DFT results

Formula & Space group & Theory & Bulk modulus [GPa] & observed \\
\hline
cubic SnSiO4 & F-43m, No. 216 & SevenNet-0+D3(BJ) (machine-learned potential) & 104 & - \\
FeCo2NiB4 & Pm & PET-OMat-S (machine-learned potential) & 278 & - \\
hexagonal CuAgCo2 & P-6m2, No. 187 & SevenNet-0 (machine-learned potential) & 145 & - \\
tetragonal In2AsSb & P-4m2, No. 115 & MACE-MPA-0 (machine-learned potential) & 45 & - \\
orthorhombic Sn2CuAg5 & Pmm2, No. 25 & PW91 & 85 & - \\
In2Al3P2As3 & Imm2 & DFT-PBEsol & 70 & - \\
rhombohedral MoSeTe & R3m, No. 160 & PET-OMat-S+D3(BJ) (machine-learned potential) & 54 & - \\
HfSi2O6 & C2 & AM05 & 22 & - \\
trigonal W3NbCN3 & P3m1, No. 156 & PET-OMat-S (machine-learned potential) & 344 & - \\
B2 CoAl & - & PET-OMat-S (machine-learned potential) & 176 & bulk modulus 162 GPa \\
trigonal Cd2SnSe2Te & P-3m1, No. 164 & SevenNet-l3i5 (machine-learned potential) & 53 & - \\
gamma-Ni & - & PET-OMat-S (machine-learned potential) & 207 & bulk modulus 186 GPa \\